Computed values

evGW@r²SCAN run on tetragonal GaAl₂N₃ [P4/nmm, no. 129] finished: calculated largest eigenvalue gap in the neighborhood of the Fermi level = 4.245 eV, calculated E_LUMO − E_HOMO = 4.245 eV [experiment: GaAl2N3 (alloy, P63mc): band gap = 4.87 eV (film, optical transmittance and reflectance)]
hybrid DFT (HSE06) run on cristobalite-type GeO₂ [P4₁2₁2, no. 92], substitutional copper on the germanium site (CuGe), sublattice concentration 1/8 finished: calculated largest eigenvalue gap in the neighborhood of the Fermi level = 2.722 eV, calculated E_LUMO − E_HOMO = 2.141 eV, net spin magnetic moment per cell = 3 μ_B, maximum local spin moment = 1.130 μ_B [experiment: undoped GeO2 (rutile, P42/mnm): band gap = 4.68 eV]
hybrid DFT (HSE06) run on Cd3Zn3Se5Te [Cm], Al substituting for Cd (site 2 of 3), 1 in 9 finished: calculated largest eigenvalue gap in the neighborhood of the Fermi level = 1.626 eV, calculated E_LUMO − E_HOMO = 0.000 eV
OFR2 run on scheelite-type BaWO4 [I41/a], Ti substituting for W, 1 in 8 finished: calculated largest eigenvalue gap in the neighborhood of the Fermi level = 4.067 eV, calculated E_LUMO − E_HOMO = 0.000 eV
r²SCANh run on monoclinic ScInGe₂O₇ [C2, no. 5] finished: calculated largest eigenvalue gap in the neighborhood of the Fermi level = 4.513 eV, calculated E_LUMO − E_HOMO = 4.513 eV
vdW-DF2 run on K3ReC4N4O2 [P-1], neutral O vacancy, 28-atom cell (remark: doubtful) finished: calculated largest eigenvalue gap in the neighborhood of the Fermi level = 1.147 eV
CAM-B3LYP run on cubic Li₂O [Fm3̄m, no. 225] finished: calculated largest eigenvalue gap in the neighborhood of the Fermi level = 10.02 eV, calculated E_LUMO − E_HOMO = 10.02 eV [experiment: band gap = 8.0 eV (single crystal)]
HSE12s+SOC run on chalcopyrite ZnSnP2 [I-42d], Pb substituting for Sn, 1 in 10 finished: calculated largest eigenvalue gap in the neighborhood of the Fermi level = 1.581 eV, calculated E_LUMO − E_HOMO = 1.581 eV [experiment: undoped ZnSnP2 (chalcopyrite, I-42d): band gap = 1.6 eV (direct, approximate value)]
B3LYP run on wurtzite-stannite Cu₂ZnSnS₄, substitutional chlorine on the sulfur site (ClS) (site 3 of 3), sublattice concentration 1/16 (remark: doubtful) finished: calculated largest eigenvalue gap in the neighborhood of the Fermi level = 0.932 eV
hybrid DFT (HSE06) run on LiNbO3-type MgTiO₃ [R3c, no. 161] finished: calculated largest eigenvalue gap in the neighborhood of the Fermi level = 5.176 eV, calculated E_LUMO − E_HOMO = 5.176 eV [experiment: MgTiO3 (geikielite, R-3): band gap = 3.7 eV]
r²SCAN+D3(BJ) run on tetragonal BaZrO₃ [I4/mcm, no. 140] finished: calculated largest eigenvalue gap in the neighborhood of the Fermi level = 3.760 eV, calculated E_LUMO − E_HOMO = 3.760 eV [experiment: BaZrO3 (perovskite, Pm-3m): band gap = 5.0 eV (powder, optical spectroscopy)]
PBEsol0 run on orthorhombic ReCl₂Br₂ [Immm, no. 71] finished: calculated largest eigenvalue gap in the neighborhood of the Fermi level = 2.807 eV, calculated E_LUMO − E_HOMO = 2.807 eV, maximum local spin moment = 1.351 μ_B
DFT (r2SCAN) run on monoclinic Sr₂Bi₂O₂Se₃ [C2/m, no. 12] finished: calculated largest eigenvalue gap in the neighborhood of the Fermi level = 1.482 eV, calculated E_LUMO − E_HOMO = 1.482 eV
r²SCAN+rVV10 run on monoclinic NiC₂N₂S₂ [C2/m, no. 12] finished: calculated largest eigenvalue gap in the neighborhood of the Fermi level = 1.332 eV, calculated E_LUMO − E_HOMO = 1.332 eV [experiment: band gap = 2.5 eV (powder, diffuse reflectance)]
DFT (r2SCAN) run on trigonal Ba₃MnNb₂O₉ [P3̄m1, no. 164], neutral oxygen monovacancy (VO) (next to 1 Mn and 1 Nb), 30-atom simulation cell finished: calculated largest eigenvalue gap in the neighborhood of the Fermi level = 0.529 eV, calculated E_LUMO − E_HOMO = 0.000 eV
hybrid DFT (HSE06) run on orthorhombic RbCdZrF₇ [Cmcm, no. 63], substitutional aluminum on the cadmium site (AlCd), sublattice concentration 1/4 finished: calculated largest eigenvalue gap in the neighborhood of the Fermi level = 6.174 eV, calculated E_LUMO − E_HOMO = 0.000 eV
DFT-PBEsol run on monoclinic Hg₂Zn₄SeTe₅ [Cm, no. 8], neutral tellurium on the mercury site (TeHg) (next to 2 Se and 2 Te), 36-atom simulation cell finished: calculated largest eigenvalue gap in the neighborhood of the Fermi level = 0.493 eV, calculated E_LUMO − E_HOMO = 0.493 eV
rVV10 run on monoclinic AlSCl [P2₁/m, no. 11], substitutional silicon on the aluminum site (SiAl), sublattice concentration 1/8 finished: calculated largest eigenvalue gap in the neighborhood of the Fermi level = 1.887 eV, calculated E_LUMO − E_HOMO = 0.322 eV
hybrid DFT (HSE06) run on orthorhombic Cu₂SiS₃ [Cmc2₁, no. 36], substitutional boron on the silicon site (BSi), sublattice concentration 1/6 finished: calculated largest eigenvalue gap in the neighborhood of the Fermi level = 2.303 eV, calculated E_LUMO − E_HOMO = 0.000 eV [experiment: undoped Cu2SiS3 (phase not stated): band gap = 2.56 eV]
DFT (r2SCAN) run on monoclinic Hf₃Si₃N₈ [C2, no. 5] finished: calculated largest eigenvalue gap in the neighborhood of the Fermi level = 2.236 eV, calculated E_LUMO − E_HOMO = 2.236 eV
r²SCANh run on rhombohedral BaZnCr₂O₈ [R3̄, no. 148], neutral barium monovacancy (VBa), 48-atom simulation cell finished: calculated largest eigenvalue gap in the neighborhood of the Fermi level = 3.031 eV, calculated E_LUMO − E_HOMO = 0.036 eV, net spin magnetic moment per cell = 2 μ_B, maximum local spin moment = 0.160 μ_B
DFT (r2SCAN) run on cubic Sc₅CuS₈ [F4̄3m, no. 216], neutral scandium monovacancy (VSc) (4-fold site), 28-atom simulation cell finished: calculated largest eigenvalue gap in the neighborhood of the Fermi level = 1.565 eV, calculated E_LUMO − E_HOMO = 0.000 eV
rev-vdW-DF2 run on hexagonal Li₃As [P6₃/mmc, no. 194], neutral argon in an interstitial position (Arᵢ), 24-atom simulation cell finished: calculated largest eigenvalue gap in the neighborhood of the Fermi level = 0.478 eV, calculated E_LUMO − E_HOMO = 0.478 eV
hybrid DFT (HSE06) run on hexagonal BaNiO₃ [P6₃mc, no. 186], substitutional beryllium on the oxygen site (BeO), doped with 4.17% beryllium (remark: doubtful) finished: calculated largest eigenvalue gap in the neighborhood of the Fermi level = 2.199 eV, calculated E_LUMO − E_HOMO = 2.199 eV, net spin magnetic moment per cell = 2 μ_B, maximum local spin moment = 0.856 μ_B
DFT (r2SCAN) run on cubic double perovskite Sr₂AlNbO₆, substitutional iron on the niobium site (FeNb), sublattice concentration 1/4 finished: calculated largest eigenvalue gap in the neighborhood of the Fermi level = 1.079 eV, calculated E_LUMO − E_HOMO = 1.074 eV
DD-RSH-CAM run on trigonal KNiAu₃C₆N₆ [P312, no. 149], substitutional boron on the carbon site (BC), sublattice concentration 1/12 (remark: doubtful) finished: calculated largest eigenvalue gap in the neighborhood of the Fermi level = 2.606 eV
hybrid DFT (HSE06) run on tetragonal K₂NaIrCl₆ [I4/m, no. 87] finished: calculated largest eigenvalue gap in the neighborhood of the Fermi level = 3.285 eV, calculated E_LUMO − E_HOMO = 3.285 eV
hybrid DFT (HSE06) run on rhombohedral CaPtF₆ [R3̄, no. 148] finished: calculated largest eigenvalue gap in the neighborhood of the Fermi level = 4.933 eV, calculated E_LUMO − E_HOMO = 4.933 eV
mBEEF run on Li₂TeI₆, neutral lithium on the tellurium site (LiTe) in a sheet, 63-atom simulation cell finished: calculated largest eigenvalue gap in the neighborhood of the Fermi level = 1.982 eV, calculated E_LUMO − E_HOMO = 0.000 eV
HISS run on orthorhombic K₂FeC₄O₄ [Fddd, no. 70] finished: calculated largest eigenvalue gap in the neighborhood of the Fermi level = 5.040 eV, calculated E_LUMO − E_HOMO = 5.040 eV
B3PW91 run on LiCl [F-43m] finished: calculated largest eigenvalue gap in the neighborhood of the Fermi level = 7.802 eV, calculated E_LUMO − E_HOMO = 7.802 eV [experiment: LiCl (Fm-3m): band gap = 9.4 eV]
DFT-PBEsol run on orthorhombic CaZrO₃ [Pnma, no. 62], substitutional hafnium on the calcium site (HfCa), sublattice concentration 1/8 finished: calculated largest eigenvalue gap in the neighborhood of the Fermi level = 4.245 eV, calculated E_LUMO − E_HOMO = 0.000 eV